At the PBEsol level, MoSi2-type Au2Al (I4/mmm) shows a resistivity times mean free path, ρλ (in the basal plane) of 9.846 10⁻¹⁶ Ω m² and a resistivity times mean free path, ρλ (along c) of 14.01 10⁻¹⁶ Ω m².

According to revPBE, trigonal CoNi2Si6 (P-3m1) has a density of states within about 0.2 eV of the Fermi level of 0.167 states/eV per atom.

At the GW (G0W0@PBE) level, tetragonal O6Pb2SnTi (P4mm) shows a calculated band gap of 3.3 eV.

According to PBEsol, Ga2AlP3 (Cmc21) (remark: doubtful) has a mean electron mass of 0.32 m_e.

At the PBEsol level, cubic CsLiO6Ta2 (Fm-3m) shows a density of 7.629 g/cm³, a mean distance to the nearest neighbour of 2.178 Å, a lattice constant a of 8.044 Å and a mean distance from the Cs site to its 3 nearest neighbours of 2.844 Å.

At the PBEsol level, rock-salt HfC (Fm-3m) shows a volume of 12 Å³/atom.

At the r2SCAN level, cubic lithium yttrium bromide (Li3YBr6) (Fm-3m) shows a calculated band gap of 3.7 eV.

According to WC, cubic gold (Au) (Im-3m) has a volume of 17 Å³/atom. Measurements on Au (Fm-3m) find a volume of 16.96 Å³/atom (diffraction).